Calculated properties

| crystal | space group | system | functional | remark | result | measured |
|---|---|---|---|---|---|---|
| Fe5Co2Ni | I4/mmm | - | BEEF-vdW | doubtful: it includes the strain energy of another functional's geometry | formation energy -0.04 eV/atom | - |
| Mg6CdAl | P4/mmm | - | DFT-PBEsol | - | volume 21.0 Å³/atom | - |
| Zn3P2O8 | P-1 | [010] axis strained by -2.25%, remaining dimensions unchanged | evGW0@PBEsol | doubtful: the pseudopotential, basis or grid may have caused an error | calculated smallest direct gap 6.506 eV | - |
| Nb2MoO6 | P-31c | - | PBEsol+DMFT | - | largest lasting moment of a d shell in the paramagnet 1.404 μB; largest instantaneous moment of a d shell 2.060 μB | - |
| Ru3NiGa2 | P-3m1 | - | DFT-r2SCAN | - | density 10.64 g/cm³; mean distance to the nearest neighbour 2.533 Å; lattice constant a 4.189 Å; lattice constant c 5.151 Å; mean distance from the Ru site to its 14 nearest neighbours 2.739 Å | - |
| Cs2PtBr6 | Fm-3m | lattice parameters set to Cs2NpBr6 values | DFT-HSE06 | - | calculated band gap 2.58 eV | unstrained Cs2PtBr6 (Fm-3m): optical gap = 1.88 eV (powder) |
| LiCd2InSe4 | I-42m | - | TASK | - | calculated smallest direct gap 2.532 eV | - |
| YPd2Zn3 | P6/mmm | - | HSE12s+SOC | - | calculated band gap 0.00 eV | - |